1. Al2Ga4P3As3 in P1, -3% uniaxial strain along [010], other dimensions held: HSEsol theoretical energy gap 1.68 eV
2. EuAl7Ge3 in R-3c: PBE+U total magnetic moment per atom 0.65 μB/atom
3. gallium monophosphide (GaP), in the AlP lattice: HSE06@PBE theoretical Eg (direct) 2.440 eV [measured: unstrained GaP (F-43m): smallest direct gap 2.76 eV (E0 transition)]
4. chromium dichloride (CrCl2) in Pnn2, -1.6% biaxial strain parallel to (001): SevenNet-0 (machine-learned potential) atomic volume 24.2 Å3/atom [measured: unstrained CrCl2 (Pnnm): volume 22.88 Å³/atom (diffraction)]